DFT results

[DFT-HSE06] RbMg4P2As in P4/mmm: lattice parameter a = 4.392 Å, unit-cell edge length c = 10.45 Å, ρ = 2.632 g/cc, average nearest-neighbor distance ⟨dNN⟩ = 2.724 Å, minimum first-shell coordination distance d_min of As = 2.771 Å, distance from As to its farthest first-shell neighbor = 2.771 Å
[DFT-r2SCAN] orthorhombic Pt2Pd2Cd in Immm: lattice parameter a = 2.814 Å, cell parameter along the b axis = 4.036 Å, unit-cell edge length c = 13.91 Å, ρ = 15.04 g/cc, average nearest-neighbor distance ⟨dNN⟩ = 2.740 Å, average bond length from Cd to its 12 closest atoms = 2.831 Å
[DFT-r2SCAN] cubic ordered Zn0.75Cd0.25S in P-43m: lattice parameter a = 5.511 Å, ρ = 4.334 g/cc, average nearest-neighbor distance ⟨dNN⟩ = 2.369 Å
[HSE06+D3] orthorhombic SeO2 in Pmc21: lattice parameter a = 5.071 Å, cell parameter along the b axis = 4.499 Å, unit-cell edge length c = 7.813 Å, ρ = 4.136 g/cc, average nearest-neighbor distance ⟨dNN⟩ = 1.676 Å, minimum first-shell coordination distance d_min of O = 1.617 Å; vs observed: SeO2 (downeyite, P42/mbc): density 4.161 g/cm³ (X-ray)
[DFT-r2SCAN] BaCrF6 in R-3m, -1% biaxial strain in the (0001) plane: lattice parameter a = 7.281 Å, unit-cell edge length c = 7.140 Å, ρ = 4.610 g/cc, average nearest-neighbor distance ⟨dNN⟩ = 1.938 Å, minimum first-shell coordination distance d_min of Cr = 1.823 Å, distance from Cr to its farthest first-shell neighbor = 1.823 Å; vs observed: unstrained BaCrF6 (R-3m): a = 7.328, c = 7.137 Å
[DFT-r2SCAN] BaCaGa in P-1: lattice parameter a = 3.931 Å, cell parameter along the b axis = 7.662 Å, unit-cell edge length c = 7.733 Å, ρ = 3.789 g/cc, average nearest-neighbor distance ⟨dNN⟩ = 3.206 Å, average bond length from Ga to its 11 closest atoms = 3.411 Å
[DFT-r2SCAN] rhombohedral ordered ScP0.5As0.5 in R-3m: lattice parameter a = 3.818 Å, unit-cell edge length c = 18.74 Å, ρ = 4.124 g/cc, average nearest-neighbor distance ⟨dNN⟩ = 2.688 Å
[DFT-r2SCAN] monoclinic Rb2KInBr4 in P2/m: lattice parameter a = 8.276 Å, cell parameter along the b axis = 4.794 Å, unit-cell edge length c = 8.319 Å, ρ = 3.438 g/cc, average nearest-neighbor distance ⟨dNN⟩ = 3.358 Å, β (conventional cell) = 109.4 deg
[DFT-r2SCAN] orthorhombic BaClBr in Pnma: lattice parameter a = 8.044 Å, cell parameter along the b axis = 4.983 Å, unit-cell edge length c = 10.10 Å, ρ = 4.145 g/cc, average nearest-neighbor distance ⟨dNN⟩ = 3.165 Å; vs observed: BaClBr (Pnma): density 4.5 g/cm³ (Eu-doped)
[DFT-r2SCAN] tetragonal CaNiRuGe2 in I-4m2: lattice parameter a = 4.033 Å, unit-cell edge length c = 10.53 Å, ρ = 6.695 g/cc, average nearest-neighbor distance ⟨dNN⟩ = 2.546 Å, average bond length from Ca to its 16 closest atoms = 3.233 Å
[DFT-r2SCAN] β-Si3N4 in P63/m, -0.75% axial strain in the [11-20] direction: lattice parameter a = 7.609 Å, unit-cell edge length c = 2.908 Å, ρ = 3.212 g/cc, average nearest-neighbor distance ⟨dNN⟩ = 1.729 Å, minimum first-shell coordination distance d_min of N = 1.726 Å, distance from N to its farthest first-shell neighbor = 1.737 Å; vs observed: unstrained Si3N4 (β, P63/m): a = 7.595 Å, density 3190 kg/m³ (theoretical pore-free density)
[DFT-r2SCAN] orthorhombic V5Pd in Cmmm: lattice parameter a = 4.376 Å, cell parameter along the b axis = 12.28 Å, unit-cell edge length c = 3.000 Å, ρ = 7.442 g/cc, average nearest-neighbor distance ⟨dNN⟩ = 2.498 Å, minimum first-shell coordination distance d_min of V = 2.459 Å